DFT results

rev-vdW-DF2 predicts that HgCl<sub>2</sub> (space group R-3m, #166) (with the lattice vectors of CdCl<sub>2</sub>) has a mean nearest-neighbour (NN) spacing of 2.692 Å and an average distance from the Hg site to its 6 nearest neighbors of 2.692 Å.
HSE06+D3 predicts that CFN (space group I4mm, #107) (at 2 GPa) has a strong-absorption edge at α = 10 × 10⁴ cm⁻¹ of 8.998 eV, a R(589 nm) of 3.866 %, a real refractive index (589 nm) of 1.490, an optical constant k at λ = 589 nm of 0.000, a real refractive index (193 nm) of 1.640 and an optical constant k at λ = 193 nm of 0.000.
DFT-PBEsol gives V2CoAl (space group Immm) a formation energy from the elements of -0.3 eV atom⁻¹.
HSE06+D3(BJ) predicts that C<sub>4</sub>H<sub>9</sub>As<sub>7</sub> (space group P2<sub>1</sub>/m, #11) has a formation energy from the elements of 0.3 eV atom⁻¹.
DFT (r2SCAN) gives In<sub>2</sub>Sc<sub>3</sub>Ga<sub>2</sub>P<sub>7</sub> (space group I4mm, #107) a density of states N(E) averaged over approximately E<sub>F</sub> ± 0.4 eV of 0.314 states/eV per atom.
DFT-PBEsol predicts that Ca4P2BrCl (space group I-4) has a formation energy from the elements of -1.3 eV atom⁻¹.
r2SCAN+rVV10 gives Ge<sub>3</sub>SiC<sub>4</sub> (space group P-6m2, #187) (+2% strain applied along the [11-20] axis) a cell volume per atom of 15 Å^3/atom.
DFT (LDA) predicts that InZrSc<sub>5</sub>Sn (space group Amm2, #38) has a density of states N(E) averaged over approximately E<sub>F</sub> ± 0.2 eV of 1.711 states/eV per atom.
HSE06+D3 gives C<sub>4</sub>H<sub>12</sub>I<sub>4</sub>N<sub>2</sub> (space group P-1, #2) (at 3 GPa) a cell volume per atom of 12 Å^3/atom. In the lab, C4H12I4N2 (P-1) at ambient pressure shows a volume of 14.31 Å³/atom (85 K, diffraction).
vdW-DF-C09 predicts that CdZn<sub>2</sub>HgSe<sub>3</sub>Te (space group Cc, #9) (remark: doubtful: the gap is so narrow that the bands may be inverted) has an electron band mass of 0.03 mₑ.
DFT (r2SCAN) gives Nb<sub>2</sub>Cr<sub>3</sub>Mo<sub>4</sub> (space group P-3m1, #164) a density of states N(E) averaged over approximately E<sub>F</sub> ± 0.2 eV of 0.541 states/eV per atom.
PET-MAD-S 1.6+D3(BJ) (machine-learned potential) predicts that MgHg<sub>2</sub>Te<sub>3</sub> (space group Cmc2<sub>1</sub>, #36) has a K<sub>0</sub> of 40 GPa.
WC predicts that CaLiBi (space group P4/nmm) has a calculated minimum vertical band gap of 0.773 eV.
PET-OMat-S (machine-learned potential) predicts that Sc<sub>5</sub>Pt<sub>4</sub>Sn (space group P4/mmm, #123) has a cell volume per atom of 19 Å^3/atom.
DFT (r2SCAN) predicts that CaGaSn (space group P6<sub>3</sub>/mmc, #194) (at 3 GPa) has a density of states N(E) averaged over approximately E<sub>F</sub> ± 0.4 eV of 0.140 states/eV per atom.
PET-MAD-S 1.6 (machine-learned potential) predicts that YScAu<sub>2</sub>Pb<sub>2</sub> (space group P3m1, #156) has a G<sub>Hill</sub> of 27.46 GPa, a Hill-averaged Young's modulus of 73.19 GPa, an elastic tensor component C<sub>11</sub> of 125.4 GPa, an elastic tensor component C<sub>12</sub> of 86.10 GPa, an elastic tensor component C<sub>13</sub> of 42.00 GPa and an elastic tensor component C<sub>33</sub> of 91.91 GPa.
DFT (r2SCAN) gives MgHg5SeTe5 (space group P3m1) a volumetric mass density of 7.089 g/cc, a mean nearest-neighbour (NN) spacing of 2.797 Å, an a of 4.586 Å, a c-axis length of 22.43 Å and an average distance from the Hg site to its 4 nearest neighbors of 2.826 Å.
DFT-PBEsol predicts that ZrNi<sub>4</sub>Au<sub>4</sub> (space group I4/mmm, #139) has a cell volume per atom of 14 Å^3/atom.
DFT (r2SCAN) predicts that AgCu<sub>8</sub> (space group I4/mmm, #139) has a density of states N(E) averaged over approximately E<sub>F</sub> ± 0.2 eV of 0.284 states/eV per atom.
DFT (LDA) predicts that NbWCo<sub>9</sub>Cu (space group R3m, #160) (remark: doubtful: it includes the strain energy of another functional's geometry) has a formation energy from the elements of 0.0 eV atom⁻¹.
hybrid DFT (HSE06) predicts that Pb2SnSiSb4 (space group I-4) (3 GPa) has a cell volume per atom of 26 Å^3/atom.
TM predicts that Ti<sub>4</sub>W<sub>5</sub> (space group P-3m1, #164) (biaxial ε<sub>∥</sub> = +2%, (10-10) plane) has a density of states N(E) averaged over approximately E<sub>F</sub> ± 0.2 eV of 1.363 states/eV per atom.
BLYP+D3 predicts that Rb<sub>2</sub>CdPbTe<sub>4</sub> (space group I-42m, #121) has a K<sub>0</sub> of 20 GPa.
DFT-PBEsol predicts that YNaSn<sub>2</sub>S<sub>4</sub> (space group P2/m, #10) has a reciprocal of the direction-averaged inverse hole effective mass of 0.369 mₑ.
DFT (r2SCAN) predicts that HfZr<sub>3</sub>O<sub>8</sub> (space group C222, #21) has a volumetric mass density of 5.637 g/cc, a mean nearest-neighbour (NN) spacing of 2.065 Å, an a of 5.665 Å, a b of 10.65 Å, a c-axis length of 5.665 Å and an average distance from the Zr site to its 6 nearest neighbors of 2.100 Å.
HSE06+D3(BJ) gives C<sub>3</sub>S<sub>8</sub> (space group P-1, #2) (at 6 GPa) a cell volume per atom of 16 Å^3/atom. In the lab, C3S8 (P-1) at ambient pressure shows a volume of 20.98 Å³/atom (diffraction).
DFT-PBEsol predicts that In2ScAl2N5 (space group I-4m2) has a cell volume per atom of 13 Å^3/atom.
DFT (r2SCAN) predicts that Pd<sub>8</sub>AuGe<sub>2</sub> (space group C2/m, #12) (biaxial ε<sub>∥</sub> = -3%, (001) plane) has a density of states N(E) averaged over approximately E<sub>F</sub> ± 0.4 eV of 0.420 states/eV per atom, an E(ε) − E(0) of 15.50 meV/atom and an average in-plane stress (tensile positive) of -4.975 GPa.
B1WC predicts that InAl<sub>3</sub>S<sub>4</sub> (space group P6<sub>3</sub>mc, #186) has a strong-absorption edge at α = 10 × 10⁴ cm⁻¹ of 3.567 eV, a R(589 nm) of 18.73 %, a real refractive index (589 nm) of 2.526, an optical constant k at λ = 589 nm of 0.000, a real refractive index (193 nm) of 2.679 and an optical constant k at λ = 193 nm of 1.720.
DFT (r2SCAN) gives Lu<sub>3</sub>NiGa<sub>2</sub>Al<sub>3</sub> (space group P-62m, #189) a cell volume per atom of 18 Å^3/atom.
DFT-PBEsol predicts that ScIrCoB2 (space group I-4m2) has an elastic tensor component C<sub>33</sub> of 332.2 GPa, an elastic tensor component C<sub>44</sub> of 126.5 GPa, a Poisson's ratio (Voigt–Reuss–Hill average) of 0.260, a polycrystalline P-wave velocity of 6.364 km s⁻¹, an aggregate shear-wave velocity V<sub>S</sub> of 3.623 km s⁻¹ and an elastic Debye temperature θ<sub>D</sub> of 538.4 K.
DFT (r2SCAN) gives Hf<sub>2</sub>MoCd (space group P4/mmm, #123) (with the lattice vectors of Hf<sub>2</sub>MoIn) an elastic Debye temperature θ<sub>D</sub> of 250.3 K.